Simulation summary

YBiSe3 in P21/m, no spin
functional: r²SCAN+rVV10
volume: 27.0 Å³ per atom

zinc telluride (ZnTe) in No. 148
functional: r²SCAN+rVV10
volume: 34.1 Å³ per atom
experiment: ZnTe (F-43m): volume = 28.08 Å³/atom (diffraction)

CaNb6Ga in Cmcm
functional: r2SCAN meta-GGA
volume: 20.2 Å³ per atom

MgSc$_2$SiSe$_6$ in No. 2
functional: r²SCAN+rVV10
volume: 24.4 Å³ per atom

Ba$_2$WPN$_5$ in No. 14
functional: r2SCAN meta-GGA
volume: 17.5 Å³ per atom

silver antimony sulfide (AgSbS$_2$) in No. 227
functional: r2SCAN meta-GGA
volume: 21.3 Å³ per atom
experiment: AgSbS2 (C2/c): volume = 23.17 Å³/atom (diffraction)

PbSn$_6$GeS$_8$ in No. 6
functional: r²SCAN+rVV10
volume: 24.4 Å³ per atom

Y$_2$Ni$_2$O$_5$ in No. 4
functional: r²SCAN+U
volume: 12.4 Å³ per atom

Hf$_7$Si in No. 69
functional: r2SCAN meta-GGA
volume: 21.0 Å³ per atom

carbon diselenide (CSe$_2$) in No. 64, without spin polarization
functional: r²SCAN+rVV10
volume: 28.3 Å³ per atom

CuSeS$_3$ in No. 19
functional: r²SCAN+rVV10
volume: 20.9 Å³ per atom

InGaO$_2$ in No. 119
functional: r2SCAN meta-GGA
volume: 15.4 Å³ per atom

GaTiSbO$_6$ in No. 113
functional: r²SCANh
volume: 10.6 Å³ per atom

AlSn$_3$Sb$_3$ in No. 156
functional: r²SCAN+rVV10
volume: 29.7 Å³ per atom

Mn$_2$CrSbS$_6$ in No. 9
functional: r²SCAN+rVV10
volume: 20.3 Å³ per atom

CaGeBi$_2$ in No. 122
functional: r²SCAN+rVV10
volume: 33.3 Å³ per atom

Mg$_9$Nb$_7$O$_{24}$ in No. 146
functional: r2SCAN meta-GGA
volume: 11.0 Å³ per atom

PdVSe$_4$ in No. 166
functional: r2SCAN meta-GGA
volume: 22.8 Å³ per atom

PtSi$_2$P$_4$ in No. 10
functional: r²SCAN+rVV10
volume: 19.1 Å³ per atom

NaTlIn$_4$ in No. 71
functional: r2SCAN meta-GGA
volume: 26.7 Å³ per atom

TiMn2 in I4/mmm, no spin
functional: r2SCAN meta-GGA
volume: 12.1 Å³ per atom
experiment: TiMn2 (P63/mmc): volume = 13.38 Å³/atom (diffraction)

LaBiHfO$_5$ in No. 14, without spin polarization
functional: r²SCAN+rVV10
volume: 15.3 Å³ per atom

Bi$_2$Sb$_2$PoTe$_2$ in No. 166
functional: r²SCAN+rVV10
volume: 33.9 Å³ per atom

LaInSe$_3$ in No. 11
functional: r²SCAN+rVV10
volume: 25.6 Å³ per atom

YSi$_5$ in No. 166
functional: r2SCAN meta-GGA
volume: 20.6 Å³ per atom

ScIrS$_3$ in No. 12
functional: r²SCAN+rVV10
volume: 19.1 Å³ per atom

MnCo$_2$Ir in No. 119
functional: r2SCAN meta-GGA
volume: 12.4 Å³ per atom

Zn5Fe2O8 in R3m
functional: r²SCAN+U
volume: 11.5 Å³ per atom

Ge2N in P-1
functional: r2SCAN meta-GGA
volume: 17.2 Å³ per atom

Zn$_2$MnWS$_6$ in No. 5
functional: r²SCAN+rVV10
volume: 22.6 Å³ per atom

Li$_6$Tc$_3$N$_6$HF$_2$ in No. 194
functional: HSE06 hybrid DFT
volume: 8.5 Å³ per atom

cadmium pyroantimonate (Cd$_2$Sb$_2$O$_7$) in No. 152
functional: r2SCAN meta-GGA
volume: 12.4 Å³ per atom